Simulation summary

r2SCAN predicts that the V-Co compound VCo7 (P-6m2) (remark: doubtful) has a volume of 10.8 Å³/atom.
r2SCAN+D3(BJ) gives C2H8N4O3 (P21/c) (under an applied pressure of 1.5 GPa) a volume of 7.8 Å³/atom. In experiments on C2H8N4O3 (P21/c) at ambient pressure, the volume is 8.65 Å³/atom (293 K, diffraction).
r2SCAN+SOC gives Nb6AlGa (Pm-3) a volume of 17.3 Å³/atom.
PBEsol gives the Co-Fe compound Co5Fe3 (Cmmm) (remark: doubtful) a volume of 10.8 Å³/atom.
r2SCAN+D3(BJ) predicts that NbSI2 (C2) has a volume of 31.5 Å³/atom.
PBEsol predicts that Pd2Si (P-62m) (+2% biaxial strain in the (10-10) plane) has a volume of 14.1 Å³/atom. In experiments on unstrained Pd2Si (P-62m), the volume is 13.94 Å³/atom (diffraction).
PET-OMat-S (machine-learned potential) predicts that the Pd-Au-In compound Pd5AuIn3 (P63/mcm) (under an applied pressure of 2.5 GPa) has a volume of 17.2 Å³/atom.
SevenNet-0 (machine-learned potential) gives SrOsF6 (strontium osmium fluoride) (R-3m) a volume of 14.3 Å³/atom.
MACE-MPA-0+D3(BJ) (machine-learned potential) predicts that C5FeO5 (C2/c) (under an applied pressure of 8 GPa) has a volume of 12.0 Å³/atom. As measured, C5FeO5 (C2/c) at ambient pressure has a volume of 16.01 Å³/atom (diffraction).
HSE06 gives Mg2Cd2S3Se (C2) a volume of 24.9 Å³/atom.
MACE-MPA-0 (machine-learned potential) gives TaNbO5 (tantalum niobium oxide) (Immm) a volume of 14.3 Å³/atom.
SevenNet-0 (machine-learned potential) gives ordered GaP0.5Sb0.5 (P3m1) (P3m1 configuration, 25% heteroatomic pairs) a volume of 25.0 Å³/atom.